Calculated properties

| Compound | Symmetry | Case | Method | Result | experiment |
|---|---|---|---|---|---|
| calcium silver antimonide (CaAgSb) | Pnma, orthorhombic | - | r2SCAN meta-GGA | median energy of optical excitations 2.921 eV | - |
| cesium hafnium oxide (Cs₂HfO₃) | Cmcm, orthorhombic | - | EV93 | calculated bandgap energy 4.4 eV | - |
| LaHBrI | P3m1 | on the lattice of LuHBrI | r2SCAN+D3(BJ) | mean nearest-neighbour distance 2.638 Å; mean La-site bond distance (CN = 3) 2.206 Å | - |
| bismuth diselenide (BiSe₂) | P1̄, triclinic | 2 GPa | r2SCAN+D3(BJ) | mean atomic volume 27 Å^3/atom | - |
| C2H12F6N2Si | C2/c | at 3 GPa | DD-RSH-CAM | calculated direct band gap 13.60 eV | - |
| S₇Se₃SnZr₄ | P3m1, trigonal | - | GW (G₀W₀@PBEsol) | calculated direct band gap 1.943 eV | - |
| ordered Li₀.₅Na₀.₅BiTe₂ | P2/m, monoclinic | - | SevenNet-l3i5 (machine-learned potential) | mean atomic volume 32 Å^3/atom | - |
| 2H-tungsten diselenide | - | [11̄00]–[112̄0] shear strain: +2.25% | GFN1-xTB (tight binding) | calculated direct band gap 1.960 eV | unstrained WSe2 (P63/mmc): smallest direct gap = 1.62 eV (300 K, piezoreflectance) |